Q: What does r2SCAN+D3(BJ) give for Mo₂S₄Se₃TeV₂ (Pm)?
A: The calculated band gap is 0.00 eV.

Task: estimate the HISS result for the (100) surface of EuHBr (P4/nmm) (10.1 Å film).
Answer: calculated band gap 2.93 eV

Task: estimate the HSE06 hybrid DFT result for Sc2Cu2Bi (P4/mbm).
Answer: calculated band gap 0.00 eV

Q: What does GAM give for the PTeY₂(112̄0) surface (R3̄m) (4.1 Å thick film)?
A: The calculated band gap is 0.00 eV.

Task: estimate the HISS result for a nanosheet of MoS₂Te₂Zr (Cm) (1 layer thick) (remark: doubtful).
Answer: calculated band gap 0.26 eV

Task: estimate the HSE03 result for the HfS₄W(100) surface (P2₁) (5.6 Å thick film).
Answer: calculated band gap 0.00 eV

Task: estimate the HSE06 hybrid DFT result for MoTa₉ (C2/m).
Answer: calculated band gap 0.00 eV

Task: estimate the HISS result for Ta3Te4 (P63/m).
Answer: calculated band gap 0.00 eV

Q: What does HSE06 hybrid DFT give for the CaInPt₂(101̄0) surface (P6₃/mmc) (11.8 Å thick film)?
A: The calculated band gap is 0.00 eV.

Q: What does HSE06 hybrid DFT give for Al₈Ga₄La₂PdPt (I4/mmm)?
A: The calculated band gap is 0.00 eV.

In the lab, Cd0.8Zn0.2O (alloy, Fm-3m) shows an optical gap of 2.52 eV (film, Optical gap).
Task: estimate the HSE06 hybrid DFT result for the Cd₄O₅Zn(112̄0) surface (R3m) (5.2 Å thick film).
Answer: calculated band gap 2.10 eV

Task: estimate the r2SCAN+rVV10 result for HfPd₄Pt₂Sc (P4̄m2).
Answer: calculated band gap 0.00 eV